Simulation summary

Calculations on Al4P3As (space group Amm2) (-1% biaxial strain in the (001) plane) with PET-MAD-S 1.6 (machine-learned potential) yield an average volume per atom of 21 Å^3/atom.
Calculations on Ir3Pb (space group Pm-3m) with MACE-MPA-0 (machine-learned potential) yield an average volume per atom of 17 Å^3/atom.
With r2SCAN, we obtain for cubic Laves phase YAl2 an average volume per atom of 20 Å^3/atom.
Calculations on GaAl2Sb3 (space group P3m1) with PET-OMat-S (machine-learned potential) yield an average volume per atom of 30 Å^3/atom.
Calculations on CaB6 (space group Pm-3m) with rVV10 yield an average volume per atom of 10 Å^3/atom. In the lab, it shows a volume of 10.21 Å³/atom (diffraction).
Calculations on MoW3S8 (space group Imm2) (-1.2% axial strain in the [001] direction) with PBE+D3(BJ) yield an average volume per atom of 17 Å^3/atom.
Calculations on MgCdSe2 (space group R3m) with r2SCAN yield an average volume per atom of 28 Å^3/atom.
With PBE, we obtain for Pb2FeTaO6 (space group P4/mmm) an average volume per atom of 13 Å^3/atom.
Calculations on ZrSiC2 (space group P63mc) with AM05 yield an average volume per atom of 13 Å^3/atom.
Calculations on Zn4S2SeTe (space group Pmm2) (biaxial ε∥ = -3%, (010) plane) with Stillinger-Weber (force field) yield an average volume per atom of 22 Å^3/atom.
With rev-vdW-DF2, we obtain for γ-P3N5 (space group Imm2) (at 2 GPa) an average volume per atom of 9 Å^3/atom. In the lab, P3N5 (Imm2) at ambient pressure shows a volume of 9.25 Å³/atom (diffraction).
With PBEsol, we obtain for Pd3Au3Sn2 (space group Amm2) an average volume per atom of 17 Å^3/atom.
With LDA, we obtain for TaMoC2 (space group R-3m) an average volume per atom of 10 Å^3/atom.
Calculations on anhydrite (CaSO4) (space group Cmcm) with PBEsol yield an average volume per atom of 13 Å^3/atom. As measured, CaSO4 (Cmcm) has a volume of 12.73 Å³/atom (diffraction).
Calculations on Nb4InC3 (space group P63/mmc) (+0.8% uniaxial strain along [0001]) with PBEsol yield an average volume per atom of 13 Å^3/atom.
Calculations on Li7Pb2 (space group Cmmm) with r2SCAN+SOC yield an average volume per atom of 18 Å^3/atom. Experimentally, Li7Pb2 (P-3m1) has a volume of 18.66 Å³/atom (diffraction).
Calculations on Ge3Si (space group P-6m2) (-2% axial strain in the [0001] direction) with LDA yield an average volume per atom of 21 Å^3/atom.
With PBE+D3, we obtain for rutile MgF2 (-3% axial strain in the [100] direction) an average volume per atom of 11 Å^3/atom. In the lab, unstrained MgF2 (P42/mnm) shows a volume of 10.87 Å³/atom (diffraction).
Calculations on rammelsbergite (NiAs2) (space group Pnnm) (+0.8% biaxial strain in the (001) plane) with r2SCAN yield an average volume per atom of 16 Å^3/atom. Experimentally, unstrained NiAs2 (Pnnm) has a volume of 16.29 Å³/atom (diffraction).
With PET-OMAD-S (machine-learned potential), we obtain for Ru2NbVN4 (space group Cm) (biaxial ε∥ = +1.2%, (001) plane) an average volume per atom of 10 Å^3/atom.
With PET-OMat-S (machine-learned potential), we obtain for FeCoB2 (space group P21/m) (+1.5% axial strain in the [010] direction) an average volume per atom of 8 Å^3/atom.
Calculations on CdZnSe2 (space group P-4m2) with r2SCAN yield an average volume per atom of 26 Å^3/atom.
With r2SCAN, we obtain for LaCrO3 (space group Pm-3m) (remark: not the ground state) an average volume per atom of 12 Å^3/atom. When it is measured, the volume is 11.86 Å³/atom (diffraction).
Calculations on MoPt2 (space group Immm) with CHGNet 0.3.0 (machine-learned potential) yield an average volume per atom of 16 Å^3/atom. Experiment gives it a volume of 15.06 Å³/atom (diffraction).
Calculations on SrCaTe2 (space group P4/mmm) with r2SCAN yield an average volume per atom of 35 Å^3/atom.
With PET-OMat-S (machine-learned potential), we obtain for Sr2FeWO6 (space group Fm-3m) an average volume per atom of 13 Å^3/atom. As measured, Sr2FeWO6 (P21/c) has a volume of 12.57 Å³/atom (diffraction).
With AM05, we obtain for LaTi2SbO6 (space group Cm) (at 4 GPa) an average volume per atom of 12 Å^3/atom.
Calculations on TiN (space group P63/mmc) with PBE yield an average volume per atom of 10 Å^3/atom. Experimentally, TiN (Fm-3m) has a volume of 9.51 Å³/atom (diffraction).
Calculations on SrPd2Si2 (space group I4/mmm) with PBEsol yield an average volume per atom of 18 Å^3/atom.
Calculations on CSi2 (space group P-3m1) (+0.75% axial strain in the [11-20] direction) with GFN1-xTB (tight binding) (remark: doubtful: it relaxed to a cell whose proportions differ from the given one's by over 8%) yield an average volume per atom of 15 Å^3/atom.
Calculations on InAlN2 (space group P3m1) with SevenNet-l3i5+D3(BJ) (machine-learned potential) yield an average volume per atom of 13 Å^3/atom.
With SevenNet-0 (machine-learned potential), we obtain for CaSe3 (space group Pmm2) an average volume per atom of 26 Å^3/atom.